First-principles data

compound & symmetry & case & method & remark & result & experimental value \\
\hline
WMoS3Se & P3m1 & phosphorus substitutional on sulfur (PS) (site 3 of 3), 16.7% P substitution & PBE+D3(BJ) & - & lattice constant a 3.189 Å; lattice constant c 12.12 Å; mean distance from the doped site to its 3 nearest neighbours 2.419 Å; change in volume per atom -0.649 % & - \\
AsPTe3 & C2/m & free-standing 2D crystal, 2 ML & optB86b-vdW & - & electron affinity 4.3 eV & - \\
Pb5S4Se(110) surface & I4/mmm & 11.8-Å-thick slab & DFT (LDA) & - & electron affinity 3.7 eV & - \\
In2GaAlSe6 & Cm & free-standing 2D crystal, 1L nanosheet & PBE+D3(BJ) & - & ionization energy 5.4 eV & - \\
Nb2AsP(010) surface & Imm2 & 5.1-Å-thick slab & DFT-PBEsol & - & mean distance to the nearest neighbour 2.497 Å; distance between the film's outermost nuclei 3.402 Å; shortest distance between two atoms 2.443 Å & - \\
BiSbSe3 & - & As substituting for Bi in a sheet, 1 in 7 & DFT-PBEsol & - & ionization energy 5.6 eV & - \\
rhombohedral antimony triselenide & - & free-standing 2D crystal, 1L nanosheet & PBE+D3(BJ) & - & ionization energy 5.4 eV & Sb2Se3 (orthorhombic, Pbnm setting, Pnma): ionisation energy 5.13 eV ((100) face, XPS valence band edge and secondary electron cut-off) \\
Ti2NbN3 & I4/mmm & - & DFT-PBEsol & - & lattice constant a 3.024 Å; lattice constant c 12.78 Å; density 6.556 g/cm³; mean distance to the nearest neighbour 2.093 Å; shortest distance between two atoms 2.071 Å & - \\
Zr2NC(11-20) surface & R-3m & 6.5-Å-thick slab & PW91 & - & work function 2.8 eV & - \\
WMoTe4 & Pmn21 & - & DFT (LDA) & - & density of states within about 0.4 eV of the Fermi level 0.341 states/eV per atom & - \\
MoGeSi(110) surface & I4mm & 11.5-Å-thick slab & DFT-PBE & doubtful: it includes the strain energy of another functional's geometry & surface energy 1.9 J/m2 & - \\
YSc4N5(100) surface & C2/m & 9.4-Å-thick slab & revPBE & - & ionization energy 3.3 eV & - \\
Ru3Pt & Pm-3m & neutral platinum monovacancy (VPt), 32-atom supercell, Pt-rich conditions & PET-OMAD-S (machine-learned potential) & - & defect formation energy 3.4 eV & - \\
In3Al2GaS2Se4 & Cm & - & PBE+D3(BJ) & - & mean electron mass 0.16 m_e & - \\
NiCu(110) surface & C2/m & 4.7-Å-thick slab & DFT-r2SCAN & - & work function 4.2 eV & - \\
NaSc3HgSb4 & P-43m & - & PET-OMat-S (machine-learned potential) & - & energy of formation -0.3 eV/atom & - \\
NbMoS4 & P-3m1 & neutral antisite sulfur on the molybdenum sublattice (SMo), 36-atom supercell, referenced to the pure elements & PBE+D3(BJ) & - & defect formation energy 5.9 eV & - \\
alpha′-gallium(III) sulfide(010) surface & Cc & 9.8-Å-thick slab & HSE06@PBE & - & calculated band gap 2.8 eV & bulk Ga2S3 (Cc): band gap 2.8 eV \\
HfZrS4 & C2/m & free-standing 2D crystal, 1L nanosheet & HSE06@PBE & - & calculated smallest direct gap 2.231 eV & - \\
HfCoNiSi2(100) surface & I-4m2 & 3.7-Å-thick slab & DFT-PBEsol & - & surface energy 2.4 J/m2 & - \\
Sc4AlN5 & C2/m & - & DFT-PBE & doubtful: the gap is so narrow that the bands may be inverted & mean electron mass 0.26 m_e & - \\
K2Zn6O7(100) surface & P42/mnm & 10.8-Å-thick slab & PBE0@PBE & - & calculated smallest direct gap 3.514 eV & - \\
MgZnO2 & C2/m & (010) surface, 6.0 Å film & r²SCAN+D3(BJ) & - & electron affinity 3.5 eV & - \\
cobalt iodide (CoI2) & P-3m1 & free-standing 2D crystal, 1L nanosheet & PET-OMat-S (machine-learned potential) & doubtful: it includes the strain energy of another functional's geometry & energy of formation -0.1 eV/atom & - \\